SCAN predicts that hexagonal TiB$_{2}$ has an elastic constant C33 of 469 GPa, an elastic constant C44 of 268 GPa and an elastic constant C66 of 309 GPa. In the lab, it shows a C33 of 432 GPa (single crystal, dynamic resonance), a C44 of 262.6 GPa (single crystal, 300 K) and a C66 of 299 GPa (single crystal, 300 K, rectangular parallelepiped resonance).
r²SCAN predicts that MgIn$_{2}$S$_{4}$ in Imma, orthorhombic has a bulk modulus of 72 GPa.
HSE06+D3 predicts that HoVO$_{4}$ in I4$_{1}$/amd, tetragonal (remark: 4f levels left out) has a calculated band gap of 4.61 eV. When HoVO4 (I41/amd) is measured, the band gap is 3.79 eV (optical absorption).
r2SCANh gives Dy$_{3}$Ga$_{5}$O$_{12}$ garnet (remark: 4f levels left out) a calculated least direct gap of 5.15 eV.
HSEsol predicts that Heusler Pd$_{2}$ZrSn has a formation energy of -0.94 eV per atom.
revPBE+D3 gives melilite-type Ca$_{2}$MgSi$_{2}$O$_{7}$ a bulk modulus of 90 GPa. Experimentally, Ca2MgSi2O7 (P-421m) has a bulk modulus of 99 GPa (powder, synchrotron X-ray diffraction below about 1.7 GPa).
MS2 gives tetragonal PbTiO3 in P4mm a volume of 12.8 Å³ per atom. Experimentally, PbTiO3 (P4mm) has a volume of 12.62 Å³/atom (298 K, diffraction).
B3LYP gives chalcopyrite CuInS2 in I-42d a formation energy of -0.67 eV per atom. In the lab, CuInS2 (I-42d) shows a formation enthalpy of -222 kJ/mol (give or take 0.034, from 902 to 1,110 K, by Knudsen-cell mass spectrometry).